First-principles data

1. CuGaO$_2$ (P3m1): MACE-MPA-0 (machine-learned potential) incompressibility 39 GPa; vs measured: CuGaO2 (delafossite, R-3m): bulk modulus 202 GPa (powder)
2. LiScCu$_2$O$_4$ (P4/mmm): DFT-PBEsol near-Fermi-level density of states (DOS, window half-width ≈ 0.4 eV) 0.205 states/eV per atom
3. In4Al2As3Sb3 (P3m1): DFT-PBEsol (remark: doubtful) Hill-averaged shear modulus G$_H$ 18.56 GPa, Young's modulus E in the Hill approximation 49.78 GPa, elastic stiffness constant C$_{11}$ 76.58 GPa, elastic stiffness constant C$_{12}$ 49.98 GPa, elastic stiffness constant C$_{13}$ 29.63 GPa, elastic stiffness constant C$_{33}$ 97.75 GPa
4. BAs (P6$_3$/mmc), biaxially strained by -0.5% in the (0001) plane: GFN1-xTB (tight binding) lowest ω$_{opt}$(Γ) (< 0 if imaginary) -215.5 cm⁻¹